formula & space group & functional & volume [Å³ per atom] & observed \\
\hline
A15 Ta3Au & Pm-3n & DFT (PBEsol) & 17.4 & volume = 17.78 Å³/atom (diffraction) \\